formula & space group & case & theory & remark & result & experimental value \\
\hline
ordered Cs$_{0.75}$Rb$_{0.25}$ & Fm$\bar{3}$m, no. 225 & -2% biaxial strain in the (111) plane & r2SCAN & - & density of states N(E) averaged over approximately E$_F$ ± 0.2 eV 0.988 states/eV per atom; average electron speed at the Fermi level 4.616 10⁵ m/s & - \\
ordered Ta$_{0.5}$Nb$_{0.5}$C & P$\bar{6}$m2, no. 187 & +2% uniaxial strain along [11-20] & PBE & - & cell parameter along the c axis 4.433 Å; density ρ 9.361 g/cc; ⟨d$_{NN}$⟩ 2.142 Å; shortest Nb–X distance (X in the first shell) 2.143 Å; longest Nb–X distance (X = first-shell neighbor) 2.216 Å; average lateral strain -0.953 % & - \\
CaRuO$_2$Te & P4/mmm, no. 123 & - & PBE & - & V/N 18.2 Å3/atom & - \\
MgAl$_3$ & Cmmm, no. 65 & - & r2SCAN & - & density of states N(E) averaged over approximately E$_F$ ± 0.2 eV 0.351 states/eV per atom & - \\
Ta2Nb3As5 & C2/m & at 12 GPa & r2SCAN+D3(BJ) & doubtful: the cells may differ in a second way, such as a distortion that only some of them made, so their differences needn't come from the stated change & density of states N(E) averaged over approximately E$_F$ ± 0.2 eV 0.361 states/eV per atom & - \\
CsGeI$_2$Br & Pmmm, no. 47 & +2% uniaxial strain along [100] & PBE0 & - & calculated band gap 3.10 eV & - \\
ordered In$_{0.25}$Ga$_{0.75}$As & P$\bar{4}$m2, no. 115 & - & PBE+D3(BJ) & doubtful: it includes the strain energy of another functional's geometry & E$_f$ -0.28 eV per atom & - \\
SnGeSi$_6$O$_{16}$ & C2, no. 5 & +2% biaxial strain in the (010) plane & rigid-ion Morse (force field) & - & strain energy 0.908 meV per atom; mean in-plane normal stress in the tension-positive convention 0.453 GPa & - \\
PtS2 & P-3m1 & - & PBE+D3(BJ) & - & lowest zone-center optical phonon frequency (negative if imaginary) 292.5 cm⁻¹ & - \\
Li$_2$ZnTiH$_8$ & P$\bar{1}$, no. 2 & +1.5% uniaxial strain along [001] & PBEsol & - & longest H–X distance (X = first-shell neighbor) 2.316 Å; average lateral strain -0.187 % & - \\
Mg$_2$ScV & Pmmm, no. 47 & spins alternating (001) planes & PBE & - & a-axis length 4.095 Å; b lattice parameter 4.731 Å; cell parameter along the c axis 4.268 Å; density ρ 2.902 g/cc; ⟨d$_{NN}$⟩ 2.957 Å & - \\
HfZr3CN3 & R3m & -1.2% biaxial strain in the (0001) plane & PBE & - & density of states N(E) averaged over approximately E$_F$ ± 0.2 eV 0.288 states/eV per atom; strain energy 5.447 meV per atom; mean in-plane normal stress in the tension-positive convention -5.901 GPa & - \\
BaPbHf$_2$O$_6$ & P4/mmm, no. 123 & - & PBEsol & doubtful & m$_h$* (harmonic average over directions) 0.558 m_0 & - \\
klockmannite CuSe & - & at 9 GPa & PBEsol & - & a-axis length 3.857 Å; cell parameter along the c axis 16.51 Å; density ρ 6.678 g/cc; ⟨d$_{NN}$⟩ 2.278 Å; shortest Cu–X distance (X in the first shell) 2.227 Å; longest Cu–X distance (X = first-shell neighbor) 2.357 Å & CuSe (P63/mmc) at ambient pressure: a = 3.938, c = 17.25 Å (diffraction); CuSe (klockmannite, P63/mmc) at ambient pressure: density = 6.128 g/cm³ (298 K, X-ray cell volume) \\
In$_2$GaAlAs$_4$ & P3m1, no. 156 & - & PBE & - & E$_f$ -0.29 eV per atom & - \\
Fe$_9$PtNi$_2$ & P4/mmm, no. 123 & - & PBE & - & total magnetic moment per atom 2.15 Bohr magnetons per atom & - \\